DFT results

We ran RPBE on the CsAsSe3(001) surface (P2_1) (remark: relaxed again to a b axis 24% longer than its try's) and found that its adsorption energy of H by RPBE is 0.94 eV.

When In2SeS2 (Cc) is calculated with DFT (r2SCAN), the energy of formation is -0.72 eV/atom.

When the Ir2FeTh(201) surface (P4/mmm) is calculated with DFT (r2SCAN), the surface energy is 1.28 J/m2.

We ran DFT (r2SCAN) on the CuTi5(010) surface (Cmmm) (remark: on the TiCu side of (010), C next to Ti, H to Cu and Ti) and found that its barrier to splitting adsorbed CH4 in r2SCAN is 0.78 eV, its barrier to splitting gaseous CH4 in r2SCAN is 0.599 eV, its energy of CH4's fragments side by side in r2SCAN is -0.33 eV and its transition-state energy for splitting CH4 in r2SCAN is 0.60 eV.

We ran DFT (r2SCAN) on the MgHo2Ge2(211) surface (P4/mbm) and found that its surface energy is 1.30 J/m2.

We ran DFT (r2SCAN) on TiWB (Cmcm) and found that its volume is 12.2 Å³/atom.

We ran DFT (r2SCAN) on K2Te2 (P6_3/mmc) and found that its energy of formation is -1.02 eV/atom.

We ran DFT (r2SCAN) on Gd3NiSi2 (Pnma) and found that its bulk modulus is 78 GPa.

When Sc3Ir (Pnma) is calculated with DFT (r2SCAN), the net moment is 0.00 μB/atom.

When L12 SnPt3 (Pm-3m) is calculated with DFT (r2SCAN), the volume is 16.3 Å³/atom. Experimentally, it has a volume of 16.00 Å³/atom (diffraction).

When CuRh2Ti (P4/mmm) is calculated with DFT (r2SCAN), the density is 9.70 g/cm³, the energy above competing phases is 27 meV/atom, the cohesive energy is 5.43 eV/atom and the states at Fermi level is 0.48 per eV per atom.

When CdCN2 (I-42d) is calculated with r²SCAN+rVV10, the energy of formation is 0.03 eV/atom.

When Zn2CdSe3 (Cc) is calculated with hybrid DFT (HSE06), the complexity factor of the holes in HSE06 is 1.6, the hole mass in HSE06, in the lightest direction is 0.64 mₑ, the hole mass in HSE06, in the heaviest direction is 0.71 mₑ, the least vertical distance from the holes' band to the next, near its edge, in HSE06 is 0.01 eV, the assured complexity factor of the holes in HSE06 is 1.6 and the assured density-of-states mass of the holes in HSE06 is 0.92 mₑ.

We ran DFT (r2SCAN) on the Ni5La2B4(001) surface (C2/m) (NSP calculation) and found that its surface energy is 1.32 J/m2.

When the RbSnO5As(011) surface (Pna2_1) is calculated with DFT (r2SCAN), the surface energy is 0.81 J/m2.

When Os2Zr4C (Fd-3m) is calculated with DFT (r2SCAN), the volume is 17.3 Å³/atom.

When the ZnCu2SiSeS3(011) surface (P1) is calculated with DFT (r2SCAN), the surface energy is 0.49 J/m2.

We ran DFT (r2SCAN) on the (311) surface of Fe2HfAl (Fm-3m) and found that its surface energy is 2.20 J/m2.

We ran DFT (r2SCAN) on InAg2BS4 (I-4) and found that its density is 4.82 g/cm³, its energy above competing phases is 23 meV/atom and its cohesive energy is 3.72 eV/atom.

When CuSi23O48 (C2) is calculated with hybrid DFT (HSE06), the calculated band gap is 2.10 eV.

We ran r²SCAN+rVV10 on HfZr2N (C2221) and found that its shear modulus is 74 GPa and its Young's modulus is 190 GPa.

When VNdO4 (I4_1/amd) is calculated with r²SCAN+rVV10, the shear modulus is 42 GPa and the Young's modulus is 115 GPa.

We ran PBEsol+U+V on columbite-type Nb2MgO6 (element: Nb) and found that its mean U by linear response is 4.04 eV, its mean V to the ligands by linear response is 1.07 eV and its d share of the valence-band top by PBEsol+U+V is 2 %.

We ran r²SCAN+rVV10 on Cd3Mg2TeS4 (I-4m2) and found that its density is 4.16 g/cm³, its energy above competing phases is 51 meV/atom and its cohesive energy is 3.29 eV/atom.

When In2O5P (P-1) is calculated with r²SCAN+rVV10, the density is 5.72 g/cm³, the energy above competing phases is -21 meV/atom and the cohesive energy is 5.01 eV/atom.

When the ordered MgSe0.8S0.2(150) surface (Cmc2_1) is calculated with DFT (r2SCAN), the surface energy is 0.52 J/m2.

We ran DFT (r2SCAN) on a copper interstitial in RuMgLa2O6 (R-3) and found that its binding energy of one added Cu atom is -3.72 eV, its volume that one added Cu atom takes up is 18.9 Å³ and its change of the cell's net moment with one Cu atom added is -1 μB.

When a neutral cadmium vacancy in CdBa2Te3 (Pnma) (Cd-rich conditions) is calculated with r²SCAN+rVV10, the defect formation energy is 2.28 eV.

When orthorhombic perovskite InBiO3 (Pna2_1) is calculated with DD-r²SCANH with spin-orbit coupling, the excess of the least direct gap over the band gap by DD-r2SCANH is 0.10 eV.

We ran hybrid DFT (HSE06) on Re3K2S6 (C2/c) (carriers: electrons) and found that its electron mass in HSE06, in the lightest direction is 1.68 mₑ, its electron mass in HSE06, in the heaviest direction is 5.25 mₑ, its assured density-of-states mass of the electrons in HSE06 is 2.37 mₑ, its complexity factor of the electrons in HSE06 is 1, its assured complexity factor of the electrons in HSE06 is 1 and its least vertical distance from the electrons' band to the next, near its edge, in HSE06 is 0.00 eV.

We ran DFT (r2SCAN) on NaC2N3 (P2_1/c) and found that its net moment is 0.00 μB/atom.

When scheelite-type WBaO4 is calculated with an estimate of Ce³⁺'s light (r²SCAN+U ΔSCF and a learned potential's force constants, scaled to measurement), the estimated energy of Ce³⁺'s 5d-4f emission is 3.68 eV.